Ni2O5S (C2/m) by r²SCAN+U -> magnetic moment per atom 0.00 Bohr magnetons per atom
Ca3Tc2O7 (Cmc21) by DFT-HSE06 -> mean atomic volume 12.3 Å3/atom
Sn5GaCo3 (C2/m) by DFT-r2SCAN -> shear modulus μ 47 GPa, Young's modulus (Y) 119 GPa
ErZnAsO (P4/nmm) by DFT-HSE06 (remark: 4f levels left out) -> calculated band gap E_g 1.74 eV
AlIn2AsS3(0 1 0) slab (Cm) by r²SCAN+rVV10 -> specific surface energy 0.54 J/m²
ordered Hf0.5Zr0.5Mn2 (P6_3mc) by DFT-r2SCAN -> formation energy from the elements -0.18 eV/atom
Al2Se3 (Cc), (110) surface by DFT-r2SCAN (remark: may be polar) -> specific surface energy 0.44 J/m²
In3VO6 (R-3) by DFT-HSE06 -> highest magnetic moment on any atom 1.57 μ_B, μ_0M_s 0.00 T, magnetic energy difference ΔE = E_other − E_FM (lowest-energy other order) -1 meV per magnetic atom
chalcopyrite silver indium sulfide by the RPA on formation and cohesion (on r²SCAN's orbitals) (remark: from fcc In) -> random-phase-approximation (RPA) formation energy -0.54 eV/atom
Ga5Mn2Hf(1 1 6) slab (I4/mmm) by DFT-r2SCAN -> specific surface energy 1.23 J/m²
ZrP2Se6 (P4_2/m) by DFT-r2SCAN -> mean atomic volume 28.1 Å3/atom
ordered Ta0.5Nb0.5O2 (C2/m), reaction: anode_Li by the RPA on a reaction (on r²SCAN's orbitals, with some energies from r²SCAN) (remark: from its rivals) -> RPA average voltage vs. Li down to 0.05 V 0.98 V
Ca2GaSbN4 (Pmn21) by DFT-r2SCAN -> magnetic moment per atom 0.00 Bohr magnetons per atom
CoIr (P-6m2) by DFT-r2SCAN -> mean atomic volume 12.9 Å3/atom
SnPb4Te5(10-14) slab (R-3m) by r²SCAN+rVV10 -> specific surface energy 0.41 J/m²
barium monoferrite (BaFe2O4) (Cmc2_1), transition: Néel by HSE06 fit to orders, Monte Carlo -> antiferromagnetic ordering temperature T_N by HSE06 total-energy mapping 740 K; vs measured: Néel temperature = 880 K (orthorhombic)
SnInZr (I4_1/amd) by DFT-r2SCAN -> formation energy from the elements -0.37 eV/atom
GaMn6ScGe5(0001) slab (P-6m2) by DFT-r2SCAN -> vacuum work function 4.63 eV
nickel metaphosphate (NiP2O6) (C2/c) by a test of r²SCAN+U's magnetic order (no splitting calculated) (remark: not an altermagnet) -> HSE06-calculated average altermagnetic (AM) splitting of opposite-spin bands 0.000 eV
C14 Laves phase Fe2Ti by DFT-r2SCAN -> bulk modulus K 146 GPa; vs measured: bulk modulus = 193 GPa (powder, energy-dispersive XRD in diamond anvil cell)
ordered CdTe0.25Se0.75 (P-43m) by HSE06+D3 -> calculated minimum direct band gap 1.46 eV, calculated band gap with SOC 1.27 eV, theoretical density 5.81 g/cm^3, decomposition energy (negative if stable) 12 meV/atom
SrCa(CO3)2 (Pmc21), (101) surface by DFT-r2SCAN -> specific surface energy 0.79 J/m²
InCdSbTe (Pmn2_1) by r²SCAN+rVV10 -> formation energy from the elements -0.34 eV/atom
Ti6In2O (C2/m) by DFT-r2SCAN -> highest magnetic moment on any atom 0.51 μ_B, μ_0M_s 0.00 T, Fermi-level spin polarization magnitude 0.00 %, magnetic energy difference ΔE = E_other − E_FM (lowest-energy other order) -19 meV per magnetic atom